HSE06@PBE gives cubic ZrBaO$_3$ in Pm$\bar{3}$m, no. 221 (+2.25% uniaxial strain along [001], other dimensions held) a calculated energy band gap of 4.90 eV. Experimentally, unstrained ZrBaO3 (cubic perovskite, Pm-3m) has a band gap of 4.8 eV (powder, UV-visible spectroscopy). PBE+D3(BJ) gives cubic LaAlO3 in Pm-3m (+2.4% biaxial strain in the (111) plane, other dimensions held) a calculated energy band gap of 3.20 eV. As measured, unstrained LaAlO3 (perovskite, R-3c) has a band gap of 5.6 eV. vdW-DF2 predicts that SnTiS$_3$Se in P3m1, no. 156 has a calculated energy band gap of 0.15 eV. HSE06@PBE gives an ultrathin sheet of MoWS$_2$Se$_2$ (+2.25% biaxial strain in its plane) a calculated energy band gap of 1.91 eV. GGA-PBEsol gives ordered Si$_{0.5}$Ge$_{0.5}$ in R3m, no. 160 a calculated energy band gap of 0.28 eV. In experiments on Si0.5Ge0.5 (alloy, amorphous), the optical gap is 1.43 eV (film, hydrogenated a-Si,Ge:H, about 50 at.% Ge, magnetron sputtered, Tauc plot). HSE06@PBE gives CO2 in C2 (-3% biaxial strain in the (001) plane) a calculated energy band gap of 10.21 eV. rev-vdW-DF2 predicts that NbMo$_3$N$_4$ in Pm$\bar{3}$m, no. 221 has a calculated energy band gap of 0.00 eV. PBE0 gives Sn$_2$CdO$_5$ in Cmcm, no. 63 (-3% biaxial strain in the (001) plane) a calculated energy band gap of 2.82 eV. HSE06@PBE gives an ultrathin sheet of SbInSe$_2$Te a calculated energy band gap of 0.68 eV. r2SCAN meta-GGA predicts that YSc2Al3N6 in Cm has a calculated energy band gap of 1.38 eV. PBEsol+U predicts that TiCdO$_3$ in Imma, no. 74 has a calculated energy band gap of 2.36 eV. Experimentally, TiCdO3 (phase not stated) has a band gap of 2.8 eV. HSE06@PBE gives Ga$_5$InN$_6$ in Cm, no. 8 a calculated energy band gap of 2.42 eV.